Benchmark for Pb4BiO4(PO4) (P-1)

### Volume
| source | value | notes |
|---|---|---|
| r2SCAN+rVV10 | 16.55 Å³/atom | calculated |
| HSE06+D3 | 16.26 Å³/atom | calculated |
| lab | 16.56 Å³/atom | diffraction |